DFT results

GaIn$_{2}$Sb$_{3}$ in C2/m, No. 12
functional: DFT (PBEsol)
average volume per atom: 26.0 Å³ per atom

RbKC2O2 in Cmcm
functional: DFT (PBEsol)
average volume per atom: 17.0 Å³ per atom

Ti5Te in Cmmm
functional: r2SCAN+SOC
average volume per atom: 17.7 Å³ per atom

CaBa$_{2}$S$_{3}$ in Immm, No. 71
functional: PET-MAD-S 1.6+D3(BJ) (machine-learned potential)
average volume per atom: 29.3 Å³ per atom

V$_{2}$NbC$_{2}$ in R-3m, No. 166
functional: SevenNet-0 (machine-learned potential)
average volume per atom: 11.3 Å³ per atom

Be2Nd2SiO7 in P-421m
functional: DFT (PBEsol)
average volume per atom: 11.1 Å³ per atom
experiment: volume 11.31 Å³/atom (diffraction)

Bi$_{7}$Sb in R3m, No. 160
functional: r2SCAN meta-GGA
average volume per atom: 36.3 Å³ per atom

CdMg$_{3}$AsSe$_{2}$I in P1, No. 1
functional: HSE06 hybrid DFT
average volume per atom: 29.3 Å³ per atom